Within r²SCAN, MgZnCo4S8 (F-43m) (biaxially strained by -1% in the (111) plane) is found to have a ΔE vs. the undeformed cell of 2.417 meV atom⁻¹ and a direction-averaged in-plane stress σip (positive for tension) of -2.280 GPa.

Hg3Zn4Te7 (Cm) was studied in DFT-LDA (remark: doubtful: it includes the strain energy of another functional's geometry), where its ΔEf equals -0.1 eV per atom.

Ba2Ca2Zn2AsPBi2 (Cm) (on the lattice of Ba2Ca2Cd2AsPBi2) was studied in SOGGA (remark: doubtful: the gap is so narrow that the bands may be crossed or inverted), where its calculated VBM–CBM gap equals 0.1 eV.

RhCuAl4 (C2/m) was studied in GGA-PBEsol, where its ΔEf equals -0.4 eV per atom.

Zr2V2Ge3 (C2/m) was studied in r²SCAN, where its mean density of states in a window of roughly ±0.2 eV centred on EF equals 0.475 states/eV per atom.

Within HSEsol, BaAl2ZrO6 (P4/mmm) is found to have a calculated VBM–CBM gap of 3.0 eV.

Within r²SCAN+D3(BJ), WMo3S6Se2 (Imm2) is found to have a ΔEf of -0.9 eV per atom.

Within r²SCAN, Re3Ir (Pm-3m) (biaxially strained by +2% in the (001) plane) (remark: doubtful) is found to have a ΔE vs. the undeformed cell of 18.76 meV atom⁻¹.

Within PBEsol+D3(BJ), Sn2S3Te (P3m1) (ε_[1-100] = +1.5%, uniaxial) is found to have a mean density of states in a window of roughly ±0.2 eV centred on EF of 0.251 states/eV per atom.

Within GGA-PBEsol, MnFe3 (P-6m2) is found to have a crystal density of 9.318 g/cm3, an average nearest-neighbor distance of 2.384 Å, a lattice parameter a of 2.436 Å, a unit cell dimension c of 7.715 Å and a minimum Fe–neighbor distance d_min of 2.381 Å.

Within rMGGAC, Ga2B2N3As (P3m1) is found to have a calculated VBM–CBM gap of 0.0 eV.

w-InN (biaxially strained by +1.5% in the (0001) plane) was studied in SCAN, where its volume per atom equals 16 Å³/atom. Experimentally, unstrained InN (P63mc) has a volume of 15.39 Å³/atom (diffraction).

Within PET-OMat-S (machine-learned potential), Mo4CrMn3 (P4/mmm) is found to have a minimum optical phonon frequency ω_min at the Γ point (imaginary modes negative) of 79.00 cm⁻¹.

Zr2IrRu3 (R-3m) (biaxially strained by +1.5% in the (0001) plane) was studied in WC (remark: doubtful: the average over energy may be far from the value at the Fermi level itself, and can even change the other way), where its mean density of states in a window of roughly ±0.2 eV centred on EF equals 1.197 states/eV per atom.

Within r²SCAN, Co4CuIn5 (P4/mmm) (remark: doubtful) is found to have a volume per atom of 15 Å³/atom.

Within PET-OMat-S (machine-learned potential), Ta2MoO8 (Cmm2) (+6.75% [010]/[001] shear strain) is found to have a tangential stress of 3.621 GPa.